Compound	Symmetry	measured	Theory	V/N [A^3/atom]
B2 ScIr	-	volume = 16.48 Å³/atom (diffraction)	AM05	16.2
FeB-type hafnium monosilicide	-	volume = 16.97 Å³/atom (diffraction)	revTPSS	16.7
CuNb₃O₈	P2₁/c	volume = 11.67 Å³/atom (diffraction)	AM05	11.5
Zr₂Ga	I4/mcm	volume = 20.39 Å³/atom (diffraction)	PET-MAD (a learned potential that was trained on r2SCAN), at its own relaxed structure and not DFT's	20.6
α-iron(III) oxide	R3̄c	volume = 10.09 Å³/atom (diffraction)	r²SCAN	10.0
LuMnO3	P63cm	volume = 11.96 Å³/atom (293 K, diffraction)	revPBE	12.4
B1 cerium nitride	-	volume = 15.73 Å³/atom (diffraction)	HSE	17.4
B2 TmAu	-	volume = 21.80 Å³/atom (diffraction)	rVV10	22.9